DFT results

revTPSS gives GaP in P42/mnm (remark: doubtful: it includes the strain energy of another functional's geometry) a formation energy of -0.30 eV per atom. In experiments on GaP (F-43m), the formation enthalpy is -100 kJ/mol (298 K, thermochemical tables).
LDA gives BeBa2N2 in I4/mmm, No. 139 a volume of 19.4 Å³ per atom.
B3LYP predicts that TiCdTeO6 in P312, No. 149 has a lowest optical phonon at the zone centre (negative if imaginary) of 88.86 cm⁻¹.
r²SCAN gives Au2Pd3Sr in P6/mmm, No. 191 a density of states within about 0.2 eV of the Fermi level of 0.499 states/eV per atom, a Drude plasma energy (mean over directions) of 4.113 eV, a Drude plasma energy (in the basal plane) of 3.337 eV, a Drude plasma energy (along c) of 5.337 eV, a resistivity times mean free path, ρλ (mean over directions) of 17.89 10⁻¹⁶ Ω m² and a resistivity times mean free path, ρλ (in the basal plane) of 21.95 10⁻¹⁶ Ω m².
HSE06 predicts that BiZnSrNa in Imm2, No. 44 has a calculated band gap of 0.43 eV.
MACE-MPA-0 (machine-learned potential) gives PdPtHf2 in Amm2, No. 38 a shear modulus (Hill average) of 45.99 GPa, a Young's modulus (Hill average) of 125.6 GPa, a Poisson's ratio (Hill average) of 0.365, a longitudinal speed of sound in a polycrystal of 3.857 km/s, a transverse speed of sound in a polycrystal of 1.776 km/s and an elastic Debye temperature of 224.2 K.
r²SCAN predicts that Ga2NiCuCa in I-4m2, No. 119 (remark: doubtful) has a Drude plasma energy (along c) of 5.538 eV and a resistivity times mean free path, ρλ (along c) of 12.38 10⁻¹⁶ Ω m².
PET-OMat-S (machine-learned potential) predicts that GaAl2N2As in P3m1, No. 156 has a lowest optical phonon at the zone centre (negative if imaginary) of 96.39 cm⁻¹.
PBEsol gives InTlSe in P21/m, No. 11 a highest zone-centre vibration of the computed cell of 173.7 cm⁻¹.
r²SCAN+D3(BJ) predicts that Bi2OSe2 in C2/m, No. 12 (on the lattice of Bi2OS2) has a mean distance to the nearest neighbour of 2.469 Å and a mean distance from the Se site to its first shell of neighbours of 2.781 Å.
PBEsol predicts that GaIn3P4 in Pmm2, No. 25 has a volume of 24.0 Å³ per atom.
PBEsol predicts that RbLiBr2 in Immm (+0.75% uniaxial strain along [100]) has a calculated smallest direct gap of 4.129 eV.
PBEsol gives TiVCN in R3m, No. 160 (at 2.5 GPa) a volume of 9.0 Å³ per atom.
MACE-MPA-0 (machine-learned potential) predicts that TlNaS in P3m1, No. 156 has a shear modulus (Hill average) of 4.58 GPa, a Young's modulus (Hill average) of 12.47 GPa, an elastic constant C11 of 27.73 GPa, an elastic constant C12 of 9.64 GPa, an elastic constant C13 of 9.51 GPa and an elastic constant C33 of 21.97 GPa.
LDA predicts that stannous selenide in P3m1, No. 156 (remark: doubtful: it relaxed to a cell whose proportions differ from the given one's by over 8%) has a lowest optical phonon at the zone centre (negative if imaginary) of 136.2 cm⁻¹.
r²SCAN predicts that CdMg3O4 in P3m1, No. 156 has a lowest optical phonon at the zone centre (negative if imaginary) of 59.60 cm⁻¹, a mean lattice thermal conductivity at 300 K of 26.20 W/(m K), a lattice thermal conductivity across the c axis at 300 K of 35.78 W/(m K), a lattice thermal conductivity along the c axis at 300 K of 7.020 W/(m K) and a mean lattice thermal conductivity at 300 K with a single isotope of each element of 28.21 W/(m K).
optB88-vdW predicts that AsSeCl in C2/m, No. 12 (at 2 GPa) has a calculated smallest direct gap of 1.316 eV.
HSE06 gives CuTiZr in P4/mmm, No. 123 an elastic constant C33 of 159.9 GPa, an elastic constant C44 of 71.88 GPa, a Poisson's ratio (Hill average) of 0.293, a longitudinal speed of sound in a polycrystal of 5.480 km/s, a transverse speed of sound in a polycrystal of 2.965 km/s and an elastic Debye temperature of 380.3 K.
PBEsol gives Zn3S2Te in P3m1, No. 156 a calculated band gap of 0.25 eV.
WC predicts that ZrCu2Cd in Fm-3m (on the lattice of ZrCu2Ga) has a density of states within about 0.2 eV of the Fermi level of 0.331 states/eV per atom and a mean Fermi velocity of 5.706 10⁵ m/s.
LDA gives Ca5Mg3Si4 in P-43m a volume of 25.3 Å³ per atom.
DD-PBE0+SOC predicts that lead(II) titanate in P21/m, No. 11 (-3% biaxial strain in the (100) plane) has a calculated smallest direct gap of 4.156 eV.
HSE06 predicts that In3GaP3Sb in R3m has a calculated smallest direct gap of 0.745 eV.
DSH gives Rb2SeCl6 in Fm-3m, No. 225 a calculated band gap of 4.28 eV.
r²SCAN gives In2Ga2BN5 in Imm2, No. 44 a mean electron effective mass of 0.14 electron masses.
PET-OMat-S+D3(BJ) (machine-learned potential) gives AgPbAlTe3 in Cm a volume of 33.7 Å³ per atom.
HSE06 gives Pt2B in P63/mmc (remark: without LO-TO splitting) a highest zone-center phonon frequency of 538 cm⁻¹.
HSE06 predicts that Au6PdAl in I4/mmm, No. 139 has a formation energy of -0.24 eV per atom.
rev-vdW-DF2 predicts that In4Sn in C2/m has a calculated band gap of 0.00 eV.
r²SCAN gives GaIr3YGd in R3m, No. 160 a lowest optical phonon at the zone centre (negative if imaginary) of 56.45 cm⁻¹.
AM05 gives BaO4IBr in Aea2, No. 41 a mean electronic relative permittivity of 3.741 and a long-wavelength refractive index (mean over directions) of 1.934.
HSE06 gives CuGeNO in Pmc21, No. 26 a calculated band gap of 2.35 eV.